Simulation summary

GGA-PBEsol gives Mg2SeS (No. 8) a mean distance from Se to its 4 nearest neighbours of 2.566 Å and a mean distance from S to its 4 nearest neighbours of 2.452 Å.
PET-MAD-S 1.6 (machine-learned potential) predicts that a sheet of PdTa2S4Se2 (Cm) (1 layer) (remark: doubtful: it includes the strain energy of another functional's geometry) has a formation energy of -0.9 eV/atom.
r²SCAN predicts that the (100) surface plane of GaAl3 (No. 11) (19.9 Å thick) has a calculated band gap of 0.0 eV.
BLYP gives the (001) surface plane of NaCl-type SnSe (15.0 Å thick) an ionization potential of 3.7 eV. As measured, SnSe (orthorhombic (GeS-type, Pnma)) has an ionisation energy of 4.92 eV ((100) face, XPS secondary cut-off).
HSE06@PBE predicts that the (010) surface plane of AlBN2 (No. 8) (6.8 Å thick) has a calculated band gap of 3.1 eV.
HSE predicts that the (100) surface plane of Al5P4As (No. 82) (8.8 Å thick) has a calculated smallest direct gap of 1.510 eV.
revPBE predicts that the (001) surface plane of A15 Ta (5.9 Å thick) has a work function of 3.5 eV. Measurements on Ta (Im-3m) find a work function of 4.15 eV (single crystal, (001) face).
HSEsol predicts that Sb4SeTe5 (No. 12) has a calculated band gap of 0.2 eV.
GGA-PBEsol predicts that an Al_i× center in LiAlO2 (No. 92) (32-site supercell, all Δμ = 0 relative to the elemental phases) has a formation energy of 4.8 eV.
GGA-PBEsol predicts that the (001) surface of GeSi3 (P2/m) (6.7 Å film, hydrogen-capped) has an electron affinity of 3.6 eV.
SevenNet-0 (machine-learned potential) predicts that Cd5SeTe4 (R3m) has a lowest optical phonon at the zone centre (negative if imaginary) of 19.43 cm⁻¹.
PBE0 predicts that a neutral F interstitial in GeSiO4 (Cmmm) (24-atom cell) has a calculated gap between filled and empty levels of 4.377 eV, a net spin moment of the cell of 1 μB and a largest spin moment on one atom of 0.624 μB.
LAK gives a C_N center in TaN (No. 194) (1 of 18 replaced) (remark: doubtful: it includes the strain energy of another functional's geometry) a substitution energy of 1.1 eV.
PET-OMat-S+D3(BJ) (machine-learned potential) predicts that a Vac_P× center (5-fold site) in CuP2 (No. 14) (24-atom cell, P-rich growth conditions) has a formation energy of 2.4 eV.
PET-MAD-S 1.6 (machine-learned potential) gives Sb2AsNF (C2/m) a formation energy of -0.4 eV/atom.
HSE06@PBE gives a neutral S-on-Hf antisite in a sheet of HfS2 (36-atom cell) a calculated widest gap near the Fermi level of 2.278 eV and a calculated gap between filled and empty levels of 2.278 eV.
GGA-PBE gives a Se_As center (site 2 of 2) in Al3NPAs (No. 156) (1 of 8 replaced) (remark: doubtful: the moment doesn't fit the electron count, so bands are partly filled on this k-mesh) a net spin moment of the cell of 0.784 μB and a largest spin moment on one atom of 0.096 μB.
BLYP gives the (010) surface plane of WTiSi2 (No. 187) (7.4 Å thick) a calculated band gap of 0.0 eV.
PET-MAD-S 1.6 (machine-learned potential) gives the (010) surface plane of Li2LuBiS4 (No. 12) (7.7 Å thick) a surface energy of 0.7 J/m2.
GGA-PBEsol gives the (11-20) surface plane of Hg2AsI (No. 160) (4.5 Å thick) a surface energy of 0.1 J/m2.
revPBE+D3(BJ) gives a freestanding sheet of SnGeS2Se2 (No. 8) (layer count 1) an electron affinity of 5.6 eV.
GGA-PBE gives a thin (110)-oriented layer of TiN (thickness ≈ 9 Å) a density of states within about 0.2 eV of the Fermi level of 0.409 states/eV per atom.
GGA-PBE predicts that the (110) surface plane of 3C-GaP (9.7 Å thick) has an electron affinity of 4.3 eV. In the lab, the (110) surface of GaP (F-43m) shows an electron affinity of 3.45 eV (single crystal, (110) face, cleaved surface, approximate preliminary value, photoemission).
MACE-MPA-0 (machine-learned potential) predicts that a Vac_N× center (next to 6 Sc) in Sc3AlN4 (No. 123) (32-site supercell, all Δμ = 0 relative to the elemental phases) has a formation energy of 3.5 eV.
RPBE gives the (110) surface plane of NaAgO (No. 216) (8.1 Å thick) a calculated smallest direct gap of 0.155 eV.
GGA-PBEsol gives the (010) surface plane of Ga3As2Sb (No. 44) (18.5 Å thick) an ionization potential of 4.5 eV.
HSE06@PBE gives the (11-20) surface plane of h-MgO (No. 194) (7.0 Å thick) an electron affinity of 2.0 eV. As measured, MgO (Fm-3m) has an electron affinity of 1 eV.
GGA-PBE predicts that a neutral Zn vacancy (site 2 of 3) in Cd2Zn3S5 (Cm) (30-atom cell) (remark: doubtful: the moment doesn't fit the electron count, so bands are partly filled on this k-mesh) has a net spin moment of the cell of 1.755 μB and a largest spin moment on one atom of 0.212 μB.
SevenNet-l3i5+D3(BJ) (machine-learned potential) predicts that a sheet of SrBiS2F (P4/nmm) (1 layer) has a formation energy of -1.9 eV/atom.
GGA-PBE predicts that the (001) surface of CsI (Fm-3m) (7.6 Å film) has an ionization potential of 5.4 eV. Measurements on CsI (Pm-3m) find an ionisation energy of 6.4 eV (photoemission threshold).
GGA-PBE gives a thin (0001)-oriented layer of Fe3Co2 (film thickness ~8 Å, {111}-oriented with respect to the parent cubic axes, Ni in place of the outermost Co) a work function of 4.4 eV.
GGA-PBEsol predicts that the (100) surface plane of CrB-type CaSi (13.5 Å thick) has a mean distance to the nearest neighbour of 2.725 Å, a distance between the film's outermost nuclei of 11.30 Å and a shortest distance between two atoms of 2.364 Å.